First-principles data

Q: What does GW (G0W0@r²SCAN) give for ReSeS in F-43m (start: r²SCAN)?
A: The calculated VBM–CBM gap is 1.10 eV.
In experiments on ReSeS (alloy, P-1), the optical gap is 1.39 eV (exciton peak in optical absorption).

Task: estimate the HSE result for BeClI in Pbam, orthorhombic.
Answer: calculated VBM–CBM gap 5.65 eV

Task: estimate the HSE result for chalcopyrite CuBSe2 in I-42d.
Answer: calculated VBM–CBM gap 2.39 eV

Q: What does r²SCAN give for Ca₂Ga₂SiZn in P6̄m2, hexagonal?
A: The calculated VBM–CBM gap is 0.00 eV.

Q: What does GGA-PBEsol give for Br₂CaH₁₂Sr₆ in P6̄, hexagonal?
A: The calculated VBM–CBM gap is 3.48 eV.

Q: What does DD-r²SCANH give for Ca₂ClP in R3̄m, rhombohedral?
A: The calculated VBM–CBM gap is 2.81 eV.

Q: What does GGA-PBEsol give for B₂O₆U in C2/c, monoclinic?
A: The calculated VBM–CBM gap is 2.42 eV.

Q: What does r²SCAN give for As₂Au₃Ca₃Pb in P6̄2m, hexagonal?
A: The calculated VBM–CBM gap is 0.00 eV.